Simulation summary

AuAg4Sn in C2/m by DFT (PBEsol) -> D(E) averaged from about 0.2 eV below to about 0.2 eV above E_F 0.277 states/eV per atom
2H-VTe2 in P63/mmc by rVV10 -> D(E) averaged from about 0.2 eV below to about 0.2 eV above E_F 0.331 states/eV per atom, spin polarisation in the vicinity of the Fermi level -41.65 %, largest atomic spin magnetic moment 1.010 μB
Al1 La7 in Fm-3m by mBEEF -> D(E) averaged from about 0.2 eV below to about 0.2 eV above E_F 1.247 states/eV per atom
Au3Cu5 in Cmmm, at 12 GPa by hybrid DFT (HSE06) -> D(E) averaged from about 0.2 eV below to about 0.2 eV above E_F 0.215 states/eV per atom
Ba1 Ge3 Mg4 in P4/mmm by DFT (r2SCAN) -> D(E) averaged from about 0.2 eV below to about 0.2 eV above E_F 0.103 states/eV per atom, modulus of rigidity (Hill average) 44.83 GPa, polycrystalline Young's modulus (Hill) 104.7 GPa, elastic stiffness c11 115.9 GPa, elastic stiffness c12 19.80 GPa, elastic stiffness c13 25.08 GPa
Ba2 Ga1 O4 in I4/mmm by AM05 -> D(E) averaged from about 0.2 eV below to about 0.2 eV above E_F 1.235 states/eV per atom
Al1 W1 in P4/nmm by PBEsol+SOC -> D(E) averaged from about 0.2 eV below to about 0.2 eV above E_F 0.482 states/eV per atom, mean Fermi velocity ⟨v_F⟩ 4.248 10⁵ m/s
Mg1 Pd1 Pt1 Si1 in Pmmm, at the lattice parameters of MgPtPdGe by SCAN -> D(E) averaged from about 0.2 eV below to about 0.2 eV above E_F 0.434 states/eV per atom, mean Fermi velocity ⟨v_F⟩ 6.514 10⁵ m/s
Ni2B in I4/mcm, at 8 GPa by optB88-vdW -> D(E) averaged from about 0.2 eV below to about 0.2 eV above E_F 0.592 states/eV per atom
WVGe2Si2 in Amm2 by DFT (r2SCAN) -> D(E) averaged from about 0.2 eV below to about 0.2 eV above E_F 0.329 states/eV per atom, Drude plasma energy ħω_p averaged over directions 3.790 eV, (ρλ)_avg over directions 17.09 10⁻¹⁶ Ω m²
Al5 N2 P2 Sb1 in R3m by r²SCAN+SOC (remark: doubtful) -> D(E) averaged from about 0.2 eV below to about 0.2 eV above E_F 0.177 states/eV per atom
Heusler Co2FeSi by DFT (r2SCAN) -> D(E) averaged from about 0.2 eV below to about 0.2 eV above E_F 0.180 states/eV per atom, mean Fermi velocity ⟨v_F⟩ 8.861 10⁵ m/s, spin polarisation in the vicinity of the Fermi level 58.03 %, largest atomic spin magnetic moment 3.131 μB [measured: ordered moment = 2.6 μB (L2_1 full Heusler, for Fe, 300 K, XMCD at L2)]
Al1 B1 N1 P1 in Pmm2, +2.4% [001] uniaxial strain, lateral dimensions fixed by HISS -> D(E) averaged from about 0.2 eV below to about 0.2 eV above E_F 0.145 states/eV per atom
Pt7 Zn1 in Fm-3m by MS2 (remark: doubtful) -> D(E) averaged from about 0.2 eV below to about 0.2 eV above E_F 1.025 states/eV per atom
Co1 Ir1 Mg1 Zr1 in F-43m by TPSS -> D(E) averaged from about 0.2 eV below to about 0.2 eV above E_F 0.329 states/eV per atom, mean Fermi velocity ⟨v_F⟩ 3.384 10⁵ m/s
In2 Ni2 Sb1 Sn1 in P-4m2, at the lattice parameters of Au2In2SnSb by hybrid DFT (HSE06) -> D(E) averaged from about 0.2 eV below to about 0.2 eV above E_F 0.422 states/eV per atom
Cu3 In1 Y2 in P4mm by HSE03+SOC -> D(E) averaged from about 0.2 eV below to about 0.2 eV above E_F 0.554 states/eV per atom
Al1 Li1 Mo1 Os1 in F-43m, (001) biaxial strain, ε = +2.4% by hybrid DFT (HSE06) -> D(E) averaged from about 0.2 eV below to about 0.2 eV above E_F 0.048 states/eV per atom, strain energy 14.16 meV atom⁻¹, half-trace of the in-plane stress tensor (compression negative) 6.976 GPa
C2 Rh1 Y1 in Amm2, [010] axis strained uniaxially by -2% by OFR2 -> D(E) averaged from about 0.2 eV below to about 0.2 eV above E_F 0.199 states/eV per atom, strain energy 3.645 meV atom⁻¹, axial stress under uniaxial loading (tensile positive) -4.298 GPa
WMnMoAl in F-43m, on the lattice of WMnFeAl by DFT (PBEsol) -> D(E) averaged from about 0.2 eV below to about 0.2 eV above E_F 0.950 states/eV per atom, mean Fermi velocity ⟨v_F⟩ 3.437 10⁵ m/s, largest atomic spin magnetic moment 0.000 μB
Cl3 Pu1 in P63/m, (0001) biaxial strain, ε = +3% by hybrid DFT (HSE06) (remark: doubtful) -> D(E) averaged from about 0.2 eV below to about 0.2 eV above E_F 0.703 states/eV per atom, spin polarisation in the vicinity of the Fermi level 100 %
Au1 La1 Mn2 in R3m by PBEsol+SOC (remark: not the ground state) -> D(E) averaged from about 0.2 eV below to about 0.2 eV above E_F 0.945 states/eV per atom, largest atomic spin magnetic moment 3.737 μB, largest single-atom μ_orb (magnitude) 0.044 μB
Mo1 Pt2 W1 in P4/mmm by r²SCAN+SOC -> D(E) averaged from about 0.2 eV below to about 0.2 eV above E_F 0.739 states/eV per atom, mean Fermi velocity ⟨v_F⟩ 3.125 10⁵ m/s
Cu3 Sr1 Zn2 in P6/mmm, at the lattice parameters of SrRh3Zn2 by r²SCAN+rVV10 -> D(E) averaged from about 0.2 eV below to about 0.2 eV above E_F 0.332 states/eV per atom
Al2 C1 Y6 in Fm-3m by DFT (r2SCAN) -> D(E) averaged from about 0.2 eV below to about 0.2 eV above E_F 0.671 states/eV per atom
Al1 Mn1 Sn1 in P42/mmc by PBEsol+SOC -> D(E) averaged from about 0.2 eV below to about 0.2 eV above E_F 0.676 states/eV per atom, largest atomic spin magnetic moment 1.648 μB, largest single-atom μ_orb (magnitude) 0.033 μB
Mo2 Rh3 Ru1 Si2 in I4mm, [110] axis strained uniaxially by -2.4% by vdW-DF2 -> D(E) averaged from about 0.2 eV below to about 0.2 eV above E_F 0.455 states/eV per atom
CaTi2N3 in Immm by DFT (PBEsol) -> D(E) averaged from about 0.2 eV below to about 0.2 eV above E_F 0.368 states/eV per atom, modulus of rigidity (Hill average) 103.3 GPa, polycrystalline Young's modulus (Hill) 260.2 GPa, Drude plasma energy ħω_p averaged over directions 2.984 eV, (ρλ)_avg over directions 20.32 10⁻¹⁶ Ω m², Hill-averaged Poisson ratio 0.260
Ir1 O4 Pd1 in Cmmm, (001) biaxial strain, ε = +0.75% by hybrid DFT (HSE06) -> D(E) averaged from about 0.2 eV below to about 0.2 eV above E_F 0.117 states/eV per atom, spin polarisation in the vicinity of the Fermi level -23.94 %, largest atomic spin magnetic moment 0.594 μB, strain energy 1.537 meV atom⁻¹, half-trace of the in-plane stress tensor (compression negative) 3.093 GPa
Ag6 Al1 Mg1 in P-6m2 by MS0 -> D(E) averaged from about 0.2 eV below to about 0.2 eV above E_F 0.318 states/eV per atom
HfNbC2 in R-3m by rSCAN -> D(E) averaged from about 0.2 eV below to about 0.2 eV above E_F 0.311 states/eV per atom, mean Fermi velocity ⟨v_F⟩ 6.537 10⁵ m/s
C49 TiSi2 in Cmcm, +2% (100) biaxial strain, out-of-plane dimension fixed by AM05 -> D(E) averaged from about 0.2 eV below to about 0.2 eV above E_F 0.272 states/eV per atom, strain energy 10.89 meV atom⁻¹, half-trace of the in-plane stress tensor (compression negative) 6.138 GPa